Simulation summary

| Crystal | Symmetry | System | Functional | Remark | Result | experiment |
|---|---|---|---|---|---|---|
| SrZnBiSb | I4/mmm, tetragonal | - | PET-OMat-S (machine-learned potential) | - | atomic volume 29.2 Å3/atom | - |
| Zr3Ta4C7 | R3m, rhombohedral | biaxially strained by -3% in the (0001) plane | r²SCAN | - | ε⊥ (normal to the (0001) plane) 1.863 % | - |
| La2GeBr2 | P-3m1 | on the lattice of La2SiBr2 | HSE12s | - | calculated band gap Eg 0.53 eV | - |
| Ba2CuPd3Zn4 | C222 | - | HSE06 | - | electronic density of states near the Fermi level (within about 0.2 eV) 0.371 states/eV per atom | - |
| C22H4F8O2 | P-1, triclinic | - | HISS | - | calculated minimum vertical band gap 3.041 eV | - |
| Cs4MgCdSn2 | C2/m | - | GGA-PBEsol | - | θD from elastic constants 106.2 K | - |
| Fe2CuAl2Ga | I4/mmm, tetragonal | - | GGA-PBEsol | - | magnetization M 0.03 μB per atom | - |
| C4H4As8 | P21/c | at 4 GPa | rVV10 | - | atomic volume 15.6 Å3/atom | - |
| Au3Ag4Cu2Sn3 | P3m1, trigonal | - | SG4 | - | electronic density of states near the Fermi level (within about 0.4 eV) 0.349 states/eV per atom | - |
| KBaBi | F-43m | - | CAM-B3LYP | - | bulk modulus K 19 GPa | - |
| CdScSbS | R3m, rhombohedral | - | r²SCAN | - | average electron effective mass 0.24 m₀ | - |
| PbCu2O3 | Pmmn, orthorhombic | - | MACE-MPA-0 (machine-learned potential) | doubtful: it relaxed to a cell whose proportions differ from the given one's by over 8% | formation energy -0.83 eV per atom | - |
| Hg2SiTe4 | P1, triclinic | - | LDA | doubtful: it includes the strain energy of another functional's geometry | formation energy -0.04 eV per atom | - |
| Ni2Cu5 | R-3m, rhombohedral | - | PET-OMat-S (machine-learned potential) | - | modulus of rigidity (Hill average) 60.96 GPa; polycrystalline Young's modulus (Hill) 162.1 GPa; elastic tensor component C11 266.4 GPa; elastic tensor component C12 115.0 GPa; elastic tensor component C13 96.36 GPa; elastic tensor component C33 275.5 GPa | - |
| Sn3Sb2Se3Te3 | C2/m, monoclinic | - | r²SCAN | - | atomic volume 30.1 Å3/atom | - |
| Ti5Si | Cmmm, orthorhombic | - | HSE06 | - | formation energy -0.28 eV per atom | - |
| AgSbSn | R-3m | - | LDA | - | formation energy 0.06 eV per atom | - |
| double perovskite Sr2YTaO6 | - | at p = 12 GPa | HSE06 | - | calculated minimum vertical band gap 5.663 eV | Sr2YTaO6 (P21/c) at ambient pressure: band gap 4.7 eV (powder, diffuse reflectance) |
| C16H12N2O8PtS4 | P-1, triclinic | at p = 2 GPa | r2SCAN+D3(BJ) | - | atomic volume 10.2 Å3/atom | C16H12N2O8PtS4 (P-1) at ambient pressure: volume 11.49 Å³/atom (173 K, diffraction) |
| SNAS (Sr3Al3Si2NbO14) | - | - | GGA-PBEsol | - | formation energy -3.11 eV per atom | - |
| TiRu | Imma, orthorhombic | - | BEEF-vdW | - | electronic density of states near the Fermi level (within about 0.2 eV) 0.802 states/eV per atom; Fermi velocity averaged over the Fermi surface 3.878 10⁵ m/s | - |
| MgZnSeTe | R3m, rhombohedral | - | HSE06 | - | average electron effective mass 0.15 m₀ | - |
| KNiRhCl6 | P-31c, trigonal | - | GGA-PBEsol | - | largest on-site spin moment 1.413 μ_B; energy difference ΔE with respect to the P312 ordered configuration -0.103 meV per atom | - |
| β-SnS | - | +1.6% [010] uniaxial strain, lateral dimensions fixed | SCAN | - | absorption edge at α = 10 μm⁻¹ 1.491 eV; reflectance (589 nm) 49.46 %; n(589 nm) 5.136; optical constant k at λ = 589 nm 1.732; n(193 nm) 1.254; optical constant k at λ = 193 nm 2.097 | unstrained SnS (orthorhombic): refractive index 3.6 (single crystal, infrared, extrapolated to zero wavelength, excluding lattice and free-carrier parts, infrared reflection) |
| RuVCoGa | F-43m, cubic | - | r2SCAN+rVV10 | - | electronic density of states near the Fermi level (within about 0.2 eV) 0.585 states/eV per atom; Fermi velocity averaged over the Fermi surface 2.431 10⁵ m/s; spin polarization around the Fermi energy 92.16 %; largest on-site spin moment 1.131 μ_B | - |
| CoB | I41/amd, tetragonal | - | r²SCAN | - | atomic volume 7.6 Å3/atom | CoB (Pnma): volume 7.86 Å³/atom (diffraction) |
| MgCdCo2Ni2In2 | P-4m2, tetragonal | - | HSE06 | - | magnetization M 0.44 μB per atom | - |
| ReNb2WSe8 | Pmm2 | - | LDA | - | electronic density of states near the Fermi level (within about 0.4 eV) 0.300 states/eV per atom | - |
| Mo5Ge3 | I4/mcm, tetragonal | uniaxial [001] strain of +1.5% | HISS | - | calculated band gap Eg 0.00 eV | unstrained Mo5Ge3 (I4/mcm): band gap 0 eV (metallic, no gap) |
| Pd3Mg7 | Im-3m, cubic | - | PET-OMat-S (machine-learned potential) | - | modulus of rigidity (Hill average) 18.01 GPa; polycrystalline Young's modulus (Hill) 48.94 GPa; elastic tensor component C11 83.20 GPa; elastic tensor component C12 45.03 GPa; elastic tensor component C44 17.33 GPa; Poisson's ratio (Voigt–Reuss–Hill average) 0.359 | - |
| ZnRhCo2C | P4/mmm, tetragonal | - | rSCAN | - | calculated band gap Eg 0.00 eV | - |
| BaCeCo2O6 | P4/mmm | at 4 GPa | PET-OMat-S (machine-learned potential) | - | atomic volume 11.2 Å3/atom | - |